Computed values

NiAs-type NbS, (101̄0) plane strained biaxially by +1.5% by DFT (PBEsol) -> volume per atom 15 Å³ per atom; vs expt.: unstrained NbS (P63/mmc): volume 15.42 Å³/atom (diffraction)
ScSbSe₃ [P2₁/m] by r2SCAN+D3(BJ) -> average distance between Sc and its 6 nearest neighbours 2.728 angstrom
Al₆PAs₂Sb₃ [P3m1] by r2SCAN+D4 -> theoretical band gap 0.9 eV
ZrSn₃S₃Se₅ [P3m1], in the TiSn₃S₃Se₅ lattice by DFT-LDA -> theoretical smallest direct gap 0.684 eV
Cr₂WNi₉ [P3̄m1] by OFR2 -> net magnetization 0.5 μB per atom
Ti₄AuInN₂ [P6̄m2] by r2SCAN meta-GGA -> theoretical band gap 0.0 eV
SrAg2Ga2 [I4/mmm] by r2SCAN meta-GGA -> mean density of states in a window of roughly ±0.2 eV centred on EF 0.443 states/eV per atom
Ti₄CN₂ [I4/mmm] by DFT (PBEsol) -> mean density of states in a window of roughly ±0.2 eV centred on EF 0.588 states/eV per atom, G_VRH 137.1 GPa, E_Hill 345.4 GPa, single-crystal elastic constant C12 158.0 GPa, single-crystal elastic constant C13 121.3 GPa, single-crystal elastic constant C33 436.5 GPa
3R-CuGaO₂ by r2SCANh -> theoretical smallest direct gap 3.293 eV; vs expt.: CuGaO2 (Pna21): optical gap 1.47 eV (at an unstated temperature, by diffuse reflectance, on a powder)
BaSrAlNbO₆ [F4̄3m] by r2SCAN meta-GGA (remark: doubtful) -> hole conductivity effective mass (directional harmonic mean) 1.186 m_e
IrIn₂ [Fm3̄m] by vdW-DF-C09 -> E_f -0.1 eV per atom
CoS [P4/nmm] by HISS -> theoretical band gap 0.0 eV
AgSn₂Te₃ [Immm], [010] axis strained uniaxially by +1% by r2SCAN meta-GGA -> theoretical band gap 0.0 eV
Ga₅As₂Sb₃ [Imm2], in the Al₅As₂Sb₃ lattice by HSE06 hybrid DFT -> theoretical smallest direct gap 0.510 eV
CrMo3Ru2 [R-3m], -1.2% biaxial strain in the (11-20) plane by HSE06 hybrid DFT (remark: without LO-TO splitting) -> top zone-centre optical mode 407 cm-1
tetragonal HfO₂, [110] axis strained uniaxially by -1% by TASK -> theoretical smallest direct gap 6.076 eV; vs expt.: unstrained HfO2 (monoclinic, P21/c): smallest direct gap 5.61 eV (powder, 300 K, diffuse reflectance)